DFT results

We ran AM05 on cubic WSe3 (space group #221) and found that its single-crystal elastic constant C44 is 15.31 GPa, its Poisson's ratio (Voigt–Reuss–Hill average) is 0.332, its longitudinal wave velocity of the polycrystalline aggregate is 4.562 km/s, its transverse elastic wave velocity in the polycrystal is 2.287 km/s and its Debye temperature derived from elastic moduli is 247.9 K.

We ran GGA-PBEsol on B2 RuAl (space group Pm-3m) (-2.4% uniaxial strain along [110]) and found that its density of states N(E) averaged over approximately E_F ± 0.2 eV is 0.758 states/eV per atom, its mean Fermi speed is 5.763 10⁵ m/s, its energy relative to the unstrained structure is 7.613 meV atom⁻¹ and its σ (uniaxial, tension positive) is -7.643 GPa.

We ran rigid-ion Morse (force field) on monoclinic SnGeSiO6 (space group #3) and found that its average volume per atom is 18.0 Å³ per atom.

We ran DFT-LDA on rock-salt GeSe (space group Fm-3m) and found that its VRH shear modulus G is 52.37 GPa, its Young's modulus (Voigt–Reuss–Hill average) is 126.0 GPa, its single-crystal elastic constant C11 is 198.3 GPa, its single-crystal elastic constant C12 is 6.75 GPa, its single-crystal elastic constant C44 is 34.12 GPa and its Poisson's ratio (Voigt–Reuss–Hill average) is 0.203.

When monoclinic ordered Bi2Se1.5Te1.5 (space group #10) is calculated with PET-OMAD-S+D3(BJ) (machine-learned potential), the min. optical phonon freq. at Γ (imag. as negative) is 40.61 cm-1.

We ran MACE-MPA-0 (machine-learned potential) on tetragonal BiLaBa (space group #139) and found that its single-crystal elastic constant C44 is 13.28 GPa.

We ran GGA-PBEsol on Mg2ZrTiO6 (space group P4/mmm) (remark: doubtful) and found that its hole conductivity effective mass (directional harmonic mean) is 1.578 m_0.

When In4As3P (space group P-43m) (+0.8% biaxial strain in the (001) plane) is calculated with GGA-PBE, the average volume per atom is 29.0 Å³ per atom.

We ran GGA-PBEsol on trigonal ordered Hg0.5Zn0.5Se (space group #156) (remark: without LO-TO splitting) and found that its maximum zone-center phonon frequency (no LO-TO splitting) is 207 cm-1.

When B32 ZnLi is calculated with PBEsol+D3(BJ), the ΔH_f is -0.21 eV atom⁻¹.

We ran SevenNet-0 (machine-learned potential) on orthorhombic CrTi2N3 (space group #71) (+0.8% (001) biaxial strain) and found that its average volume per atom is 9.4 Å³ per atom.

When anti-rutile Ti2N is calculated with DFT-LDA, the density of states N(E) averaged over approximately E_F ± 0.2 eV is 0.474 states/eV per atom.

When monoclinic Hf2BaO5 (space group #12) is calculated with GGA-PBEsol, the average volume per atom is 14.7 Å³ per atom.

When rhombohedral ordered GaP0.8As0.2 (space group #160) is calculated with MACE-MPA-0+D3(BJ) (machine-learned potential), the ΔH_f is -0.39 eV atom⁻¹.

We ran PET-OMat-S (machine-learned potential) on tetragonal TlAgSe2 (space group #141) and found that its average volume per atom is 24.1 Å³ per atom. In experiments on TlAgSe2 (P-31m), the volume is 28.01 Å³/atom (diffraction).

We ran GGA-PBE on lonsdaleite (C) (space group P63/mmc) (-4.5% biaxial strain in the (10-10) plane) and found that its average volume per atom is 5.2 Å³ per atom. In the lab, unstrained C (P63/mmc) shows a volume of 5.66 Å³/atom (diffraction).